First-principles data

## cubic LaFeO3 (space group Pm-3m)
r²SCAN results
volume per atom: 12 A^3/atom
expt.: LaFeO3 (Pnma): volume = 12.10 Å³/atom (50 K, diffraction)

## C₁₀F₄N₄S₄ (space group No. 14), lattice fixed to that of C₁₀H₄N₄S₄
HSE03 results
calculated minimum direct band gap: 1.927 eV

## YNiAl₄Sn₂ (space group No. 166)
PET-OMat-S (machine-learned potential) results
Hill-averaged shear modulus GH: 37.64 GPa
polycrystalline Young's modulus (Hill): 96.15 GPa
elastic modulus C11: 126.4 GPa
elastic modulus C12: 46.36 GPa
elastic modulus C13: 47.00 GPa
elastic modulus C33: 114.8 GPa

## GaAl₃BP₅ (space group No. 160)
evGW0@r2SCAN results
calculated energy gap: 2.1 eV

## PbHgSe₂ (space group No. 123)
WC results
remark: doubtful: it includes the strain energy of another functional's geometry
E_form: -0.1 eV per atom

## Sn5Se4Te (space group Immm)
AM05 results
remark: doubtful: it includes the strain energy of another functional's geometry
E_form: -0.4 eV per atom

## C₄HN₅ (space group No. 14), +0.5% axial strain in the [100] direction
rVV10 results
calculated minimum direct band gap: 3.795 eV

## In₂TiTe₃ (space group No. 11)
TM results
remark: doubtful: it includes the strain energy of another functional's geometry
E_form: -0.4 eV per atom

## CoNiFeCu (space group No. 25), (001)-plane biaxial strain: +3%, cell clamped out of plane
GGA-PBEsol results
net magnetization: 1.2 Bohr magnetons per atom

## Au₄InSb₃ (space group No. 65)
GGA-PBEsol results
remark: without LO-TO splitting
highest optical phonon frequency at Γ: 139 1/cm

## AgAu₂Pb (space group No. 36), lattice fixed to that of AgAu₂Sn
GGA-PBEsol results
incompressibility: 122 GPa

## Mn₂FePt₂CoAl₂ (space group No. 115)
GGA-PBEsol results
transverse acoustic velocity vT in polycrystalline form: 2.655 km s⁻¹
Debye temperature from elastic constants: 379.3 K

## Sc₂AsTe (space group No. 194)
HSE12 results
volume per atom: 23 A^3/atom

## arsenic(V) chloride (AsCl₅) (space group No. 14)
rVV10 results
E_form: -0.6 eV per atom

## Cd4SnSiO8 (space group P2/m)
DD-RSH-CAM results
calculated energy gap: 3.0 eV

## Ti₅Rh₄Pt (space group No. 123)
r²SCAN results
calculated energy gap: 0.0 eV